Computed values

Within r2SCAN, V6FePt [Amm2, #38] is found to have a volume of 13 Å³ per atom. Li2ZrTeO6 [R3, #146] was studied in r2SCAN, where its r2SCAN gap without the coupling equals 3.74 eV. When it is measured, the band gap is 4.06 eV. Within r2SCAN, Y3MgRh2 [Ibam, #72] is found to have an interband ε2 (0.5 eV) of 38, an interband ε2 (0.75 eV) of 32, an interband ε2 (1 eV) of 34, an interband ε2 (1.25 eV) of 33, an interband ε2 (1.5 eV) of 28 and an interband ε2 (2 eV) of 16. Mg3Ag12Al [P4/mmm, #123] was studied in r2SCAN, where its energy of formation equals -0.1 eV per atom. Within r2SCAN, LaMgNiAl [Cmc21] is found to have an elastic constant (C44) of 43.0 GPa, an elastic constant (C55) of 59.8 GPa and an elastic constant (C66) of 41.3 GPa. Within r2SCAN+U, Ba2TaWO6 [Fm-3m, #225] is found to have a quadrupole coupling size (O) of 2.19 MHz and a highest NQR line (O) of 0.655 MHz. BaCuScTe2Se [Cmcm, #63] was studied in HSE06, where its computed band gap equals 1.0 eV. Within r2SCAN, Li2BaIn2Sn2 [R-3m, #166] is found to have a colour CIELAB (L*) of 77, a colour CIELAB (a*) of 4, a colour CIELAB (b*) of -2 and a colour CIELAB (C*) of 4. Within r2SCAN, FeCoIr2Be2Si2 [P-4m2, #115] is found to have a states at the Fermi level of 0.17 per eV per atom. Within r2SCAN, La3Zn4Sn4 [C2/m, #12] is found to have an electrons per atom (filled shells, Sn 5s) of 1.5, a band centre from the Fermi level (filled shells, Sn 5s) of -7.85 eV, an electrons per atom (filled shells, Sn 5p) of 3.3 and a band centre from the Fermi level (filled shells, Sn 5p) of -2.69 eV. Within r2SCAN, the 237Np Mössbauer effect in K2Pd3NpS6 [Fmmm, #69] is found to have an isomer shift against NpAl2 (Np) of -5 mm/s. Within r2SCAN+U, BaW6O18 [C2/m, #12] is found to have a field gradient Vzz (Ba) of 7.59 ×10²¹ V/m², a field gradient's asymmetry (Ba) of 0.81, a quadrupole coupling size (Ba) of 43.3 MHz and a highest NQR line (Ba) of 23.9 MHz.